Simulation summary

Formula	Symmetry	Functional	E<sub>form</sub> [eV atom⁻¹]	measured
La<sub>4</sub>ON<sub>2</sub>	R-3m, No. 166	vdW-DF3-opt2	-1.77	-
MgOs<sub>2</sub>O<sub>6</sub>	P4<sub>2</sub>/mnm, No. 136	r²SCAN	-1.58	-
CuTe<sub>2</sub>	P-3m1, No. 164	r²SCAN+rVV10	-0.01	-
K<sub>3</sub>Ta<sub>2</sub>As	Cmcm, No. 63	r²SCAN	-0.27	-
NiBeSi	Pnma	r²SCAN	-0.29	-
RuS<sub>2</sub>	Pbca, No. 61	r²SCAN	-0.68	RuS2 (Pa-3): formation enthalpy -206 kJ/mol (298 K)
Li<sub>4</sub>RhN<sub>2</sub>	P6<sub>3</sub>/mmc, No. 194	r²SCAN	-0.30	-
ScZr<sub>4</sub>N<sub>4</sub>	I4/m, No. 87	r²SCAN	-1.79	-
Sr<sub>3</sub>Nb<sub>3</sub>Mo<sub>4</sub>Se<sub>14</sub>F<sub>3</sub>	P-6, No. 174	r²SCAN	-1.53	-
SnGe<sub>2</sub>N<sub>2</sub>	Cmc2<sub>1</sub>, No. 36	r²SCAN	-0.01	-
cubic KTaO<sub>3</sub>	-	r²SCAN	-2.93	formation enthalpy -1408 kJ/mol, or -2.919 eV/atom (perovskite, powder, calorimetry)
RuSbAs	Pmn2<sub>1</sub>, No. 31	r²SCAN+rVV10	-0.35	-
Hf<sub>2</sub>TiNb<sub>3</sub>O<sub>9</sub>N<sub>3</sub>	P2<sub>1</sub>, No. 4	HSE06	-2.59	-
Ag<sub>3</sub>Al<sub>5</sub>Se<sub>9</sub>	P2<sub>1</sub>/c, No. 14	r²SCAN+rVV10	-0.77	-
Fe3Pd2	I4/mmm	r²SCAN	-0.08	-
CaBi<sub>2</sub>O<sub>4</sub>	R-3m, No. 166	HSE06+D3	-1.67	-
Al<sub>4</sub>SiS<sub>8</sub>	I-4m2, No. 119	r²SCAN	-1.02	-
HgZnSnTe<sub>4</sub>	P-42<sub>1</sub>m, No. 113	r²SCAN+rVV10	-0.26	-
BaHfS3	Pnma	r²SCAN+rVV10	-2.16	-
BaMo<sub>2</sub>O<sub>6</sub>	Fm-3m, No. 225	r²SCAN+rVV10	-2.49	-
BeIrSbS<sub>2</sub>	Pca2<sub>1</sub>, No. 29	r²SCAN+rVV10	-0.80	-
Ba<sub>3</sub>Hf<sub>4</sub>Ta<sub>4</sub>O<sub>21</sub>	P3c1, No. 158	r²SCAN	-3.46	-
NbNOF<sub>6</sub>	P-1, No. 2	r²SCAN+rVV10	-2.48	-
TiSn2O6	P42/mnm	HSE06	-2.15	-